Computed values

With GGA-PBE, we obtain for cubic double perovskite CrO6ReSr2 (biaxial ε∥ = +3%, (111) plane) (remark: doubtful) a net magnetic moment of 0.10 μB per atom. Measurements on CrO6ReSr2 (Fm-3m) find a saturation moment per atom of 0.129 μB (film, magnetometry).
With r²SCAN, we obtain for calcite-type BGaO3 (R-3c) (biaxial ε∥ = +3%, (0001) plane) a mean electron effective mass of 0.48 electron masses.
With PBE+D3(BJ), we obtain for AgGaSSe (P3m1) a density of states within about 0.2 eV of the Fermi level of 0.399 states/eV per atom.
With DFT-LDA, we obtain for Pt a bulk modulus of 312 GPa. In the lab, it shows a bulk modulus of 279 GPa.
With GGA-PBE, we obtain for Al2BiO6Sc (R3) a formation energy of -2.53 eV per atom.
Calculations on Al8Mn4Sc (I4/mmm) with SevenNet-0 (machine-learned potential) yield a volume of 14.8 Å³ per atom. In the lab, it shows a volume of 14.99 Å³/atom (diffraction).
With PET-OMat-S (machine-learned potential), we obtain for AuCdSb (F-43m) a volume of 25.1 Å³ per atom.
Calculations on AsLu3Se3 (R3m) with PET-OMat-S (machine-learned potential) yield a bulk modulus of 50 GPa.
Calculations on C2TaTi (P4/mmm) (uniaxial strain ∥ [100]: +2%) with GGA-PBEsol yield a density of states within about 0.2 eV of the Fermi level of 0.299 states/eV per atom, a mean Fermi velocity of 6.823 10⁵ m/s, an energy relative to the unstrained cell of 6.450 meV/atom and a uniaxial stress, positive in tension of 9.704 GPa.
Calculations on a two-dimensional structure of MoS2 (uniaxial ΔL/L0 = +1.6% along the in-plane direction orthogonal to a shortest lattice vector) with GGA-PBE (remark: without LO-TO splitting) yield a highest zone-center phonon frequency of 456 cm⁻¹.
With GGA-PBE, we obtain for Mo3Ru5 (Pmm2) ((001)-plane biaxial strain: +3%, cell clamped out of plane) a density of states within about 0.2 eV of the Fermi level of 1.128 states/eV per atom, an energy relative to the unstrained cell of 48.40 meV/atom and a mean in-plane stress, positive in tension of 16.92 GPa.
Calculations on SiO2 (R32) with HSE06@PBE yield a calculated band gap of 7.38 eV. Experiment gives SiO2 (α-quartz, P3121) a band gap of 8.9 eV.
With MACE-MPA-0 (machine-learned potential), we obtain for CdSeTe4Zn4 (R-3m) a formation energy of -0.25 eV per atom.
With GGA-PBE, we obtain for AlN4Sc2Y (I-4m2) (remark: doubtful: it includes the strain energy of another functional's geometry) a formation energy of -1.48 eV per atom.
Calculations on CdLi2Sn (Fm-3m) with PET-MAD-S 1.6 (machine-learned potential) yield a volume of 18.4 Å³ per atom.
Calculations on Ga4NP3 (P-4m2) (sheared by +4.5% between the [100] and [001] axes) with PBE0@PBE yield a calculated band gap of 1.86 eV.
With GFN1-xTB (tight binding), we obtain for MoNbSe4 (P-6m2) ((0001)-plane biaxial strain: -3.6%, cell clamped out of plane) (remark: doubtful: it relaxed to a cell whose proportions differ from the given one's by over 8%) a density of states within about 0.2 eV of the Fermi level of 0.791 states/eV per atom, an energy relative to the unstrained cell of 21.84 meV/atom and a mean in-plane stress, positive in tension of -5.564 GPa.
With GGA-PBE, we obtain for GeSi10Sn (Cm) (sheared by +0.75% between the [001] and [010] axes) a calculated band gap of 0.30 eV.
With PBE+D3(BJ), we obtain for Ta2Ti2S5Se3 (Pm) a density of 6.035 g/cm³, a mean distance to the nearest neighbour of 2.466 Å, a lattice constant a of 5.816 Å, a lattice constant b of 3.345 Å, a lattice constant c of 12.09 Å and a β of the conventional cell of 91.14 °.
With GGA-PBE, we obtain for I3P3Sc8 (C2/m) a calculated band gap of 0.00 eV.
With PET-OMat-S (machine-learned potential), we obtain for TiWNi2Si4 (P2/m) a formation energy of -0.33 eV per atom.
Calculations on CaAl2ZrO6 (P4/mmm) (on the lattice of PbAl2ZrO6) with HSE06@PBE yield a calculated smallest direct gap of 4.393 eV.
With GGA-PBEsol, we obtain for La2O9V2 (C2/m) (at a pressure of 5 GPa) a volume of 12.6 Å³ per atom.
Calculations on TiBiFe2O6 (R3) (at 12 GPa) with GGA-PBEsol yield a net magnetic moment of 0.00 μB per atom.